{"compound": "cubic GaRhTiMg", "space_group": "F-43m", "method": "PET-OMat-S+D3(BJ) (machine-learned potential)", "formation energy per atom [eV per atom]": -0.55}
{"compound": "tetragonal AgPtZn2", "space_group": "P4/mmm", "method": "SevenNet-l3i5 (machine-learned potential)", "elastic constant C11 [GPa]": 156.5, "elastic constant C12 [GPa]": 91.36, "elastic constant C13 [GPa]": 117.5, "elastic constant C33 [GPa]": 186.0, "elastic constant C44 [GPa]": 34.18}
{"compound": "body-centered cubic elemental sodium", "method": "HSE06", "volume [Å^3/atom]": 37.6, "experiment": "volume = 37.71 Å³/atom (5 K, diffraction)"}
{"compound": "cubic AlIrV6", "space_group": "Pm-3", "method": "r²SCAN", "D(E) averaged from about 0.2 eV below to about 0.2 eV above EF [states/eV per atom]": 0.863}
{"compound": "tetragonal NiRb2Br5", "space_group": "I4mm", "method": "r²SCAN", "average electron effective mass [m_e]": 2.10}
{"compound": "tetragonal Ag4NaCl5", "space_group": "I4/mmm", "system": "+0.75% uniaxial strain along [001]", "method": "r²SCAN", "total energy per atom referenced to zero strain [meV atom⁻¹]": 0.162, "axial stress under uniaxial loading (tensile positive) [GPa]": 0.321}
{"compound": "scheelite-type scandium orthovanadate", "space_group": "I4_1/a", "system": "-1% biaxial strain in the (110) plane", "method": "HSE06", "computed lowest direct bandgap [eV]": 3.848, "experiment": "unstrained ScVO4 (I41/amd): optical gap = 3.49 eV (77 K, lowest band of the luminescence excitation spectrum)"}
{"compound": "trigonal Zr3HfSe6Te2", "space_group": "P3m1", "system": "+1.5% biaxial strain in the (0001) plane, other dimensions held", "method": "HSE06+D3(BJ)", "total energy per atom referenced to zero strain [meV atom⁻¹]": 4.312, "mean biaxial stress (tension positive) [GPa]": 1.827}
{"compound": "La4Pb3GeO4", "space_group": "I4mm", "system": "on the lattice of La4SnPb3O4", "method": "LDA", "remark": "doubtful", "D(E) averaged from about 0.4 eV below to about 0.4 eV above EF [states/eV per atom]": 0.334}
{"compound": "Ga3AlPAs3", "space_group": "Pmm2", "system": "+1% biaxial strain in the (001) plane", "method": "LDA", "volume [Å^3/atom]": 22.0}
{"compound": "tetragonal Al2GaInP4", "space_group": "P-42m", "method": "LDA", "computed band gap [eV]": 1.38}
{"compound": "hexagonal NiCa", "space_group": "P6_3/mmc", "method": "r²SCAN", "remark": "without LO-TO splitting", "highest optical phonon frequency at Γ [cm⁻¹]": 315}
{"compound": "tetragonal TiAg2BeSe4", "space_group": "I-42m", "method": "SevenNet-l3i5 (machine-learned potential)", "elastic constant C44 [GPa]": 12.05, "Poisson's ratio (Voigt–Reuss–Hill average)": 0.402, "longitudinal sound velocity vl (polycrystalline) [km/s]": 3.627, "transverse acoustic velocity vT in polycrystalline form [km/s]": 1.470, "elastic-constant Debye temperature TD [K]": 171.4}
{"compound": "enargite-type copper(I) tetrathiophosphate", "system": "-0.8% biaxial strain in the (001) plane", "method": "r²SCAN", "total (electronic + ionic) dielectric constant": 9.9}
{"compound": "hexagonal GaNi2La", "space_group": "P6_3/mmc", "method": "GGA-PBEsol", "D(E) averaged from about 0.2 eV below to about 0.2 eV above EF [states/eV per atom]": 0.740, "modulus of rigidity (Hill average) [GPa]": 38.05, "modulus of elasticity (Hill average) [GPa]": 100.4, "elastic constant C11 [GPa]": 177.8, "elastic constant C12 [GPa]": 74.16, "elastic constant C13 [GPa]": 54.34}
{"compound": "cubic SrNaP", "space_group": "F-43m", "method": "r²SCANh", "computed lowest direct bandgap [eV]": 2.662}
{"compound": "monoclinic Y2MgF8", "space_group": "C2/m", "method": "r²SCAN", "remark": "without LO-TO splitting", "highest optical phonon frequency at Γ [cm⁻¹]": 606}
{"compound": "monoclinic La6N4TeS", "space_group": "C2/m", "method": "r²SCAN", "softest optical mode frequency at q = 0 (negative if unstable) [cm⁻¹]": 65.33}
{"compound": "full-Heusler AlFeCo2", "method": "HISS", "softest optical mode frequency at q = 0 (negative if unstable) [cm⁻¹]": 235.3}
{"compound": "tetragonal Al2GaIn3As6", "space_group": "P-4m2", "method": "PET-OMAD-S+D3(BJ) (machine-learned potential)", "volume [Å^3/atom]": 24.6}
{"compound": "triclinic CrTi5", "space_group": "P-1", "method": "SevenNet-l3i5 (machine-learned potential)", "volume [Å^3/atom]": 16.2}
{"compound": "tetragonal In2PBi", "space_group": "I-42d", "method": "r²SCAN", "remark": "without LO-TO splitting", "highest optical phonon frequency at Γ [cm⁻¹]": 300}
{"compound": "tetragonal Au2IrHf", "space_group": "P4/mmm", "method": "rSCAN", "volume [Å^3/atom]": 17.1}
{"compound": "WNbRuNi", "space_group": "Pmmm", "method": "HISS", "D(E) averaged from about 0.2 eV below to about 0.2 eV above EF [states/eV per atom]": 0.550, "⟨vF⟩ [10⁵ m/s]": 6.175}
{"compound": "monoclinic BiAg2SbSe4", "space_group": "P2/m", "method": "MACE-MPA-0 (machine-learned potential)", "softest optical mode frequency at q = 0 (negative if unstable) [cm⁻¹]": 38.73}
{"compound": "monoclinic SnCoNa2O4", "space_group": "P2/m", "method": "GGA-PBEsol", "modulus of rigidity (Hill average) [GPa]": 59.28, "modulus of elasticity (Hill average) [GPa]": 149.5, "maximum local spin moment [μB]": 2.537, "Poisson's ratio (Voigt–Reuss–Hill average)": 0.261, "longitudinal sound velocity vl (polycrystalline) [km/s]": 5.905, "transverse acoustic velocity vT in polycrystalline form [km/s]": 3.358}
{"compound": "tetragonal Zn4Au2Rh", "space_group": "I4/mmm", "method": "GGA-PBEsol", "elastic constant C33 [GPa]": 187.7, "elastic constant C44 [GPa]": 60.53, "Poisson's ratio (Voigt–Reuss–Hill average)": 0.332, "longitudinal sound velocity vl (polycrystalline) [km/s]": 4.260, "transverse acoustic velocity vT in polycrystalline form [km/s]": 2.135, "elastic-constant Debye temperature TD [K]": 284.4}
{"compound": "monoclinic AgCuLiCsBr4", "space_group": "C2", "method": "r²SCAN", "formation energy per atom [eV per atom]": -1.23}
{"compound": "PtNiCuRu", "space_group": "Pmmm", "method": "vdW-DF3-opt1", "remark": "doubtful: the cell and its end members may not have kept one structure", "mixing energy relative to PtNiCu2 and PtNiRu2 in the P4/mmm structure [meV atom⁻¹]": 133.0}
{"compound": "orthorhombic In2NaI3", "space_group": "Immm", "method": "r²SCAN", "total (electronic + ionic) dielectric constant": 20.5}
{"compound": "cubic Ni7Pt", "space_group": "Fm-3m", "method": "GGA-PBEsol", "total magnetic moment per atom [μ_B/atom]": 0.61}
{"compound": "γ'-molybdenum monocarbide", "method": "GGA-PBEsol", "computed band gap [eV]": 0.00, "experiment": "MoC (phase not stated): band gap = 0 eV (a metal, no gap)"}